* InGaN2 (Pmc21), -1.5% uniaxial strain along [001]: PBE computed band gap 0.47 eV; vs experiment: In0.5Ga0.5N (alloy, wurtzite, P63mc): band gap 1.75 eV (film, 295 K, optical absorption)
* MoS$_{2}$Se$_{6}$W$_{3}$ (Pm, No. 6): optB88-vdW computed band gap 0.89 eV